Calculated properties

tetragonal PtSe in P4$_2$/mmc, tetragonal was studied in r2SCAN, where its total magnetic moment per atom equals 0.00 μB/atom.
hexagonal Nb$_2$Te$_3$ in P6$_3$/mmc, hexagonal was studied in r²SCAN+rVV10, where its calculated bandgap energy equals 0.00 eV.
tetragonal CsFeO$_2$ in I$\bar{4}$2d, tetragonal was studied in HSE06, where its average volume per atom equals 18.5 A^3/atom.
Within HSE06 under pressure (with r²SCAN's cells and pressures), rhombohedral CoRhO$_3$ in R3c, rhombohedral is found to have a derivative of the minimum direct HSE06 bandgap with respect to ln V of -2.30 eV.
Within rev-vdW-DF2, monoclinic TaNb$_2$Te$_5$ in C2/m, monoclinic is found to have a formation enthalpy of -0.40 eV/atom.
trigonal CaAs$_2$O$_6$ in P$\bar{3}$1m, trigonal was studied in r2SCAN, where its total magnetic moment per atom equals 0.00 μB/atom.
hexagonal In$_2$AlAsP$_2$ in P6$_3$mc, hexagonal was studied in r²SCAN+rVV10, where its formation enthalpy equals -0.44 eV/atom.
Within r²SCAN+rVV10, monoclinic ScNbSe$_4$ in P2/c, monoclinic is found to have a calculated smallest valence-to-conduction band separation at the same k-point of 0.57 eV.
the orthorhombic FeGa(210) surface in Pnma, orthorhombic was studied in r2SCAN, where its γ$_{surf}$ equals 1.13 J/m2.
orthorhombic GaCl$_2$F in Cmc2$_1$, orthorhombic was studied in r²SCAN+rVV10, where its formation enthalpy equals -1.81 eV/atom.
Within r2SCAN, trigonal Pt$_2$GaB$_2$ in P$\bar{3}$m1, trigonal is found to have a mass per unit volume of 12.61 g/cm³, an energy relative to competing phases of 174 meV/atom, an E$_{coh}$ per atom of 5.52 eV/atom and an electronic density of states at the Fermi level N(E$_F$) of 0.12 per eV per atom.
Within r²SCAN+U, MnAlO3 in P-1 is found to have a formation enthalpy of -2.66 eV/atom.
tetragonal Ti$_3$V$_2$Fe$_{10}$Sn$_2$Ge$_2$Sb in I4/mmm, tetragonal was studied in r2SCAN (remark: the magnetic order is undecided), where its total magnetic moment per atom equals 0.00 μB/atom.
Within r2SCAN, CaNiAu5As3 in Pmn21 is found to have a formation enthalpy of -0.32 eV/atom.
Within r²SCAN+U, monoclinic CuCrTiO$_4$ in C2/m, monoclinic is found to have an average volume per atom of 12.0 A^3/atom.
cubic chromium metal in Pm$\bar{3}$n, cubic (no spin) was studied in r2SCAN, where its average volume per atom equals 11.5 A^3/atom. In the lab, Cr (Im-3m) shows a volume of 11.99 Å³/atom (diffraction).
FeF4 in P21/c was studied in r2SCAN, where its average volume per atom equals 12.5 A^3/atom.
Within r2SCAN, triclinic CuSc$_3$O$_6$ in P$\bar{1}$, triclinic is found to have a mass per unit volume of 4.52 g/cm³, an energy relative to competing phases of 36 meV/atom and an E$_{coh}$ per atom of 6.32 eV/atom.
monoclinic ZrSe$_4$ in C2/c, monoclinic was studied in r²SCAN+rVV10, where its formation enthalpy equals -0.91 eV/atom.
Within r2SCAN, trigonal HfFeZn$_2$ in P3m1, trigonal is found to have a formation enthalpy of -0.17 eV/atom.
Within r²SCAN+rVV10, Ca3Y2Bi3 in P63/mcm is found to have a calculated bandgap energy of 0.00 eV.
monoclinic BiPtO$_4$ in C2/c, monoclinic was studied in r²SCAN+rVV10, where its mass per unit volume equals 10.70 g/cm³, its energy relative to competing phases equals 89 meV/atom, its E$_{coh}$ per atom equals 4.26 eV/atom and its electronic density of states at the Fermi level N(E$_F$) equals 0.45 per eV per atom.
Within r²SCAN+U, monoclinic NiCoScF$_7$ in P2$_1$/c, monoclinic is found to have a mass per unit volume of 4.02 g/cm³ and an energy relative to competing phases of 20 meV/atom.
monoclinic Li$_4$Hf$_2$TiS$_6$ in P2$_1$/m, monoclinic (double counting: fixed, bands: r2scan, kelvin: 600) was studied in r²SCAN+DMFT at 600 K with a fixed double counting, where its magnetic-ion contribution to the states at the poorer edge of the DMFT gap (0 if there is no gap or a wide band sets it) equals 0.00 %.